trigonal Ga2Al4PAs5 (space group P3m1) | PBEsol | lattice parameter a 3.977 Å | lattice parameter c 19.63 Å | ρ 4.031 g/cm³ | average nearest-neighbor distance 2.431 Å | shortest P–neighbor distance in the first coordination shell 2.381 Å | longest P–X distance (X = first-shell neighbor) 2.411 Å
NaSb (space group P21/c) | PBEsol | compression modulus 22 GPa
TaNbO5 (space group Pm), +2% uniaxial strain along [001] | LDA | atomic volume 13 Å³/atom
FeAl (space group Pm-3m), +2% biaxial strain in the (110) plane | PBE | calculated band gap 0.0 eV [experiment: unstrained FeAl (Pm-3m): band gap 0 eV (metallic, no gap)]
Sn3Si3CGe5 (space group P3m1) | PET-OMat-S (machine-learned potential) (remark: without LO-TO splitting) | highest Γ-point phonon frequency 520 cm⁻¹
cubic Ni (space group Fm-3m) | PBE | atomic volume 11 Å³/atom [experiment: volume 10.94 Å³/atom (diffraction)]
monoclinic Eu2Y4Ag5Ga17 (space group C2/m) | PBE+U | lattice parameter a 16.21 Å | unit-cell parameter b 4.378 Å | lattice parameter c 16.35 Å | conventional-cell β 106.4 °
orthorhombic NbW3Se8 (space group Pmm2) | GFN1-xTB (tight binding) | compression modulus 54 GPa
trigonal Pt2NiCuAl5 (space group P3m1), +1.5% uniaxial deformation along [0001] | PBEsol (remark: doubtful) | strain energy per atom 0.729 meV/atom
trigonal Mo4SSeTe6 (space group P3m1), +1.6% (0001) biaxial strain | r2SCAN+rVV10 | atomic volume 25 Å³/atom
rock-salt ZnTe (space group Fm-3m) | RPBE (remark: doubtful: it includes the strain energy of another functional's geometry) | ΔE relative to P63mc (form 1) 332.6 meV/atom
TlAuS2 (space group P63/mmc) | PBEsol | atomic volume 21 Å³/atom
trigonal WNbS2Se2 (space group P3m1) | GFN1-xTB (tight binding) (remark: without LO-TO splitting) | highest Γ-point phonon frequency 409 cm⁻¹
tetragonal PbSiGe2 (space group P-4m2), -0.5% (001) biaxial strain | LDA | atomic volume 24 Å³/atom
tetragonal MgN2 (space group I4/mmm) | PBE | ρ 2.857 g/cm³ | average nearest-neighbor distance 1.550 Å | lattice parameter a 3.346 Å | lattice parameter c 5.432 Å | average nearest-neighbor distance at the 10-coordinate Mg site 2.376 Å
orthorhombic MnPdPt2O6 (space group Cmmm) | r²SCAN | maximum local spin moment 4.510 Bohr magnetons